Simulation summary

* LiCuHgPbTe4 [I-4]: optB86b-vdW calculated band gap 0.00 eV
* W5NbRh2 [P-4m2]: DFT-HSE06 calculated band gap 0.00 eV
* Zr2ZnAl [Cmmm]: DFT-HSE06 calculated band gap 0.00 eV
* TaCuRhZn [I-4m2]: DFT (LDA) (remark: doubtful: it relaxed to a cell whose proportions differ from the given one's by over 8%) calculated band gap 0.00 eV
* LuHfNO2 [I212121]: DFT-HSE06 calculated band gap 3.63 eV
* ZnCd3C4N8 [R-3m]: DD-r2SCANH calculated band gap 4.15 eV
* Cs4OCl2 [I4/mmm]: DD-RSH-CAM calculated band gap 3.61 eV
* CdTa2O6 [Imm2]: DD-RSH-CAM calculated band gap 5.20 eV
* HfTiZr2S2Se6 [P1]: HISS calculated band gap 1.22 eV
* SnPb5Si2 [Amm2]: HISS calculated band gap 0.00 eV
* InScB2N4 [I-42m], keeping the InGaB2N4 lattice: TASK calculated band gap 2.86 eV
* Cs4K3RbTe4 [P-43m]: B3PW91 calculated band gap 3.08 eV
* Ta3W [Immm]: AM05 calculated band gap 0.00 eV
* Ba4N2FBr [R-3m]: PBEsol0 calculated band gap 2.51 eV
* Ba2AuSb [P4/mmm]: DFT-r2SCAN calculated band gap 0.00 eV
* RbKZn2F6 [Fm-3m]: DFT-HSE06 calculated band gap 6.26 eV
* orthorhombic-II HfO2, uniaxial strain ∥ [010]: -3%, transverse dimensions constant: DFT-r2SCAN calculated band gap 3.69 eV [measured: unstrained HfO2 (phase not stated): band gap 5.55 eV]
* Rb2SrSnPbSe4 [Cm]: HISS calculated band gap 1.53 eV
* arsenopyrite-type FeAsTe: DFT (LDA) calculated band gap 0.63 eV
* ScGaSb2Te6 [R3m]: DFT-HSE06 calculated band gap 0.00 eV
* A15 V3Ge [Pm-3n], sheared by +1.2% between the [001] and [110] axes: DFT-HSE06 calculated band gap 0.00 eV [measured: unstrained V3Ge (A15, Pm-3n): band gap 0 eV (a metal, no gap)]
* HfPdNi2Ge2 [P4mm], +2% biaxial strain in the (001) plane: HISS+SOC calculated band gap 0.00 eV
* CsKNa2Te2 [P4mm]: HISS calculated band gap 3.00 eV
* BSi2As [I-42d], +0.75% biaxial strain in the (001) plane: PBE0 calculated band gap 1.27 eV
* Hg3S2Se [P63mc]: HISS calculated band gap 0.45 eV
* Ti4AlC2S [P-6m2]: DFT-r2SCAN calculated band gap 0.00 eV
* L21 Co2MnSb: DFT-PBEsol calculated band gap 0.00 eV
* CdAl4Sb4Te [R3m]: DFT-HSE06 calculated band gap 1.82 eV
* La2Au2Zn4InGa [C222]: DFT-r2SCAN calculated band gap 0.00 eV
* Hf3SeS5 [R3]: DFT-r2SCAN calculated band gap 1.26 eV [measured: Hf3SeS5 (alloy, P-3m1): band gap 1.73 eV (300 K, optical absorption edge)]
* Pb4Cd2Se5Te [P-3m1], +0.75% biaxial strain in the (0001) plane: DFT-HSE06 calculated band gap 0.81 eV
* Li2LaRhO4 [P2/m]: DFT-r2SCAN calculated band gap 1.47 eV